First-principles data

When TiMo3Al2C2 (P3m1) is calculated with BLYP (remark: doubtful: it includes the strain energy of another functional's geometry), the formation energy per atom is -0.36 eV atom⁻¹. As measured, ReO3 (Pm-3m) at ambient pressure has a volume of 13.02 Å³/atom (diffraction). When cubic rhenium trioxide (Pm-3m, cubic) (at 10 GPa) is calculated with SevenNet-0 (machine-learned potential), the volume per atom is 13.1 A^3/atom. We ran PET-MAD-S 1.6 (machine-learned potential) on In2La (P63/mmc, hexagonal) (remark: doubtful: it relaxed to a cell whose proportions differ from the given one's by over 8%) and found that its formation energy per atom is -0.69 eV atom⁻¹. When unstrained GaP (zincblende, F-43m) is measured, the band gap is 2.27 eV (300 K, indirect). When gallium phosphide (GaP) (+2.4% biaxial strain in the (001) plane) is calculated with PBE0@PBE, the calculated VBM–CBM gap is 2.49 eV. When frankdicksonite (barium fluoride) is calculated with LAK, the electron band mass is 0.50 m0. As measured, unstrained CuPd (Pm-3m) has a volume of 13.34 Å³/atom (diffraction). When B2 CuPd (+1% uniaxial strain along [110]) is calculated with DFT (LDA), the volume per atom is 12.7 A^3/atom. Experimentally, GaAs (F-43m) has a Poisson's ratio of 0.24, a Knoop hardness of 750 kgf/mm² (50 g load), a longitudinal speed of sound of 5150 m/s, a transverse speed of sound of 3.35 km/s (300 K) and a Debye temperature of 345 K (calorimetric, low-temperature T^3 limit of the heat capacity). When gallium arsenide (GaAs) is calculated with DFT-PBEsol, the Poisson's ratio from the Hill-averaged bulk and shear moduli is 0.245, the Vickers hardness (empirical model) is 6.487 GPa, the aggregate compressional wave velocity VP is 4.904 km/s, the vt (polycrystal) is 2.850 km/s and the ΘD (elastic) is 332.5 K. When WGeC2 (R3m, rhombohedral) is calculated with DFT-PBEsol, the ΘD (elastic) is 448.4 K. We ran revPBE on Ga3NP2 (Imm2, orthorhombic) and found that its calculated VBM–CBM gap is 0.43 eV. When AlI (P63/mmc) is calculated with DFT-PBEsol, the C13 is 16.77 GPa, the C33 is 51.91 GPa, the C44 is 15.74 GPa, the Poisson's ratio from the Hill-averaged bulk and shear moduli is 0.231, the aggregate compressional wave velocity VP is 2.346 km/s and the vt (polycrystal) is 1.388 km/s. We ran DFT-PBEsol on lithium zirconium nitride (Li2ZrN2) (P-3m1, trigonal) (+2% uniaxial strain along [11-20]) (remark: doubtful) and found that its mean phonon thermal conductivity κph at a temperature of 300 K is 11.63 W/mK and its directionally averaged lattice thermal conductivity at 300 K without isotope scattering is 11.90 W/mK. When NiSb (P63/mmc) is measured, the volume is 17.28 Å³/atom (diffraction). We ran DFT-r2SCAN on hexagonal nickel antimonide and found that its volume per atom is 17.1 A^3/atom. When ZnBeSe2 (R3m, rhombohedral) is calculated with HSE06@PBE, the calculated VBM–CBM gap is 3.36 eV. When ordered In0.5Ga0.5N (P3m1, trigonal) is calculated with DFT-PBEsol, the lowest ω_opt(Γ) (< 0 if imaginary) is 104.4 1/cm, the mean phonon thermal conductivity κph at a temperature of 300 K is 79.58 W/mK, the κph(300 K) perpendicular to the c axis is 85.77 W/mK, the c-axis component of the lattice thermal conductivity tensor at 300 K is 67.21 W/mK and the directionally averaged lattice thermal conductivity at 300 K without isotope scattering is 83.21 W/mK. When 2H-aluminum phosphide is calculated with DFT-PBE, the volume per atom is 20.9 A^3/atom. We ran SevenNet-0 (machine-learned potential) on AgPdAuIn (P3m1, trigonal) and found that its formation energy per atom is -0.13 eV atom⁻¹. We ran DFT (LDA) on PbSc3C (Pm-3m, cubic) and found that its average DOS within approximately ±0.2 eV of the Fermi level is 0.485 states/eV per atom. When pyrite-type ruthenium diselenide (at 4.5 GPa) is calculated with PET-OMAD-S (machine-learned potential) (remark: without LO-TO splitting), the highest Γ-point phonon frequency is 287 1/cm. We ran SevenNet-l3i5 (machine-learned potential) on ordered Mg0.5Zn0.5Se (P3m1, trigonal) and found that its lowest ω_opt(Γ) (< 0 if imaginary) is 50.05 1/cm. Experimentally, Cu3NbSe4 (P-43m) has a = 5.655 Å (powder XRD). When sulvanite-type copper niobium selenide is calculated with DFT-PBEsol, the density ρ is 5.683 g/cm3, the average nearest-neighbour interatomic distance is 2.432 Å, the lattice parameter a is 5.595 Å and the average nearest-neighbor distance at the 4-coordinate Nb site is 2.445 Å. When ZrHf2C3 (P-3m1, trigonal) is calculated with DFT-PBEsol, the ρλ along the c-axis is 27.99 10⁻¹⁶ Ω m². When TiMoZrC (P63mc) is calculated with DFT-PBEsol (remark: without LO-TO splitting), the highest Γ-point phonon frequency is 664 1/cm. As measured, unstrained Pt (Fm-3m) has a volume of 15.09 Å³/atom (diffraction). When platinum (Pt) (+1.5% biaxial strain in the (001) plane) is calculated with EAM (force field), the volume per atom is 15.1 A^3/atom. We ran PET-OMat-S (machine-learned potential) on In3AlN4 (R-3m) and found that its volume per atom is 11.9 A^3/atom. When B2 AuMg is calculated with DFT-r2SCAN, the formation energy per atom is -0.61 eV atom⁻¹. We ran DFT-r2SCAN on TaWC (R3m, rhombohedral) and found that its volume per atom is 13.1 A^3/atom. Experimentally, unstrained LiKSe (P4/nmm) has a volume of 24.62 Å³/atom (diffraction). We ran DFT-PBEsol on LiKSe (P4/nmm, tetragonal) (+1.5% biaxial strain in the (110) plane) and found that its volume per atom is 24.3 A^3/atom. Experimentally, Ca3NGe (Pm-3m) has a volume of 21.53 Å³/atom (diffraction). When Ca3NGe (Pm-3m) is calculated with DFT-PBEsol, the volume per atom is 21.6 A^3/atom. When ZnPd (P4/mmm, tetragonal) (on the lattice of NiZn) is calculated with DFT-PBEsol, the average nearest-neighbour interatomic distance is 2.483 Å and the average nearest-neighbor distance at the 12-coordinate Pd site is 2.545 Å. When beta-cristobalite silica (I-42d, tetragonal) (+3% biaxial strain in the (001) plane) is calculated with DFT-r2SCAN (remark: doubtful), the strain perpendicular to the (001) plane is -0.985 %. When TaB2 (P6/mmm) is measured, a = 3.098, c = 3.227 Å (AlB2 type) and the density is 12.58 g/cm³. We ran DFT-PBEsol on AlB2-type TaB2 (P6/mmm) and found that its lattice parameter a is 3.085 Å, its unit cell dimension c is 3.294 Å, its density ρ is 12.39 g/cm3, its average nearest-neighbour interatomic distance is 1.996 Å and its mean bond length at the Ta site for 12-fold coordination is 2.426 Å. Experimentally, MgS (Fm-3m) has a volume of 17.61 Å³/atom (diffraction). When NiAs-type magnesium sulfide is calculated with DFT-PBEsol, the volume per atom is 17.5 A^3/atom.